DFT results

WC predicts that Hf₄PbC₂As in #187 (remark: doubtful: it includes the strain energy of another functional's geometry) has a formation energy per atom of -0.88 eV atom⁻¹.
HSE06 predicts that AGS (AgGaS₂) in #156 (using the AgAlS₂ cell parameters) has an elastic stiffness c33 of 196.8 GPa, an elastic stiffness c44 of 15.87 GPa, a ν_H of 0.365, a polycrystalline longitudinal sound velocity of 4.800 km s⁻¹, a polycrystalline transverse sound velocity of 2.213 km s⁻¹ and an elastic-constant Debye temperature T_D of 281.2 K. In experiments on unstrained AgGaS2 (I-42d), the Poisson's ratio is 0.37 and the Debye temperature is 255 K.
LDA predicts that SiSe2 in C2221 has a formation energy per atom of -0.25 eV atom⁻¹. In the lab, SiSe2 (Ibam) shows a formation enthalpy of -180 kJ/mol, or -0.61 eV/atom (298 K, thermochemical tables).
LDA predicts that zirconium(IV) selenide (ZrSe₂) in #166 has a bulk modulus B of 37 GPa.
MACE-MPA-0+D3(BJ) (machine-learned potential) predicts that SrZnTi₂N₄ in #99 (remark: without LO-TO splitting) has a highest phonon wavenumber at q = 0 (without LO–TO splitting) of 793 cm-1.
PET-OMat-S (machine-learned potential) gives NaLuSe₂ in #166 (using the NaGdSe₂ cell parameters) a G_VRH of 21.16 GPa, an aggregate Young's modulus Y (VRH) of 51.38 GPa, an elastic stiffness c11 of 72.78 GPa, an elastic stiffness c12 of 15.57 GPa, an elastic stiffness c13 of 13.17 GPa and an elastic stiffness c33 of 46.45 GPa.
HSE06+D3(BJ) predicts that MgZn₅O₆ in #21 (-1.6% biaxial strain parallel to (010)) has a calculated smallest direct gap of 2.785 eV.
HSE06 gives InAl₂C in #194 (remark: doubtful: it includes the strain energy of another functional's geometry) a formation energy per atom of -0.02 eV atom⁻¹.
HSE06 gives Zr₂AuAl₃ in #166 a density of states within about 0.2 eV of the Fermi energy of 0.426 states/eV per atom.
HSE03 predicts that iron(III) antimonate (FeSbO₄) in #109 (-2.4% biaxial strain parallel to (001)) has a calculated E_g of 2.56 eV.
PBEsol gives Sr2Zr3O8 in C2/m (at 12 GPa) a calculated E_g of 3.87 eV.
SevenNet-0 (machine-learned potential) gives Y₂Ni₄AlGe₃ in #115 an average volume per atom of 16.0 A^3/atom.
r²SCAN predicts that MgMoF₆ in #194 has a density of states within about 0.4 eV of the Fermi energy of 0.294 states/eV per atom, a spin polarisation of the electronic states near the Fermi level of 98.29 % and a maximum local spin moment of 1.687 μB.
PBEsol predicts that Ga5AlN2Sb4 in P3m1 has a formation energy per atom of 0.16 eV atom⁻¹.
LDA predicts that InAlSe₃ in #36 (+3% biaxial strain parallel to (010)) has a calculated E_g of 0.69 eV.
r²SCAN gives RuIrCo₆ in #25 a density of states within about 0.2 eV of the Fermi energy of 0.954 states/eV per atom, a spin polarisation of the electronic states near the Fermi level of -27.26 % and a maximum local spin moment of 1.859 μB.
SG4 gives ZrScCu₂Si₂ in #11 (remark: doubtful: it includes the strain energy of another functional's geometry) a formation energy per atom of -0.75 eV atom⁻¹.
BEEF-vdW predicts that Rb2NaFeH6 in P-3m1 has a density of states within about 0.2 eV of the Fermi energy of 0.574 states/eV per atom, a spin polarisation of the electronic states near the Fermi level of -100 %, an elastic stiffness c11 of -11.73 GPa, an elastic stiffness c12 of 49.23 GPa, an elastic stiffness c13 of -0.34 GPa and an elastic stiffness c33 of 47.03 GPa.
r²SCAN predicts that Sr4CaO5 in I4/m has a calculated smallest direct gap of 3.918 eV.
MACE-MPA-0+D3(BJ) (machine-learned potential) predicts that SbCr2AlO6 in R3 has a bulk modulus B of 182 GPa.
HSE06 gives TiMnTe₄ in #164 (+3% biaxial strain parallel to (0001)) a magnetic moment per atom of 0.54 Bohr magnetons per atom.
PET-OMAD-S (machine-learned potential) gives In7P5As2 in I-4m2 a formation energy per atom of -0.20 eV atom⁻¹.
PBEsol predicts that Cs₂SeS₂ in #36 (uniaxial [001] strain of -2%) has an average volume per atom of 32.9 A^3/atom.
PBEsol predicts that CuLi₂InF₆ in #146 has a formation energy per atom of -2.32 eV atom⁻¹.
PET-OMAD-S (machine-learned potential) gives Au₂PdSn₄ in #166 an elastic stiffness c44 of 15.68 GPa, a ν_H of 0.400, a polycrystalline longitudinal sound velocity of 3.227 km s⁻¹, a polycrystalline transverse sound velocity of 1.317 km s⁻¹ and an elastic-constant Debye temperature T_D of 157.2 K.
LDA gives ScSn₂TaO₆ in #225 (remark: doubtful: it includes the strain energy of another functional's geometry) a formation energy per atom of -2.55 eV atom⁻¹.
PBEsol predicts that BaLa₂Fe in #166 has a minimum optical phonon frequency ω_min at the Γ point (imaginary modes negative) of -80.19 cm-1.
PET-OMat-S (machine-learned potential) predicts that Hg2CdSeTe2 in P3m1 has an average volume per atom of 34.6 A^3/atom.
r²SCAN+SOC predicts that Be₂Zn₃S₃Te₂ in #160 has an electron band mass of 0.23 m₀.
r²SCAN gives Mn2Au5 in C2/m (spins ferromagnetic) a lattice parameter a of 9.244 angstrom, a b-axis length of 3.923 angstrom, a lattice constant c of 6.562 angstrom, a D_calc of 15.40 g/cm3, a mean nearest-neighbor separation of 2.813 angstrom and a β angle of the conventional unit cell of 97.23 deg.
TM gives MnFe₄ in #12 a magnetic moment per atom of 1.90 Bohr magnetons per atom.
vdW-DF-cx predicts that In2Si2O7 in P21/c (remark: doubtful: it includes the strain energy of another functional's geometry) has a formation energy per atom of -2.28 eV atom⁻¹.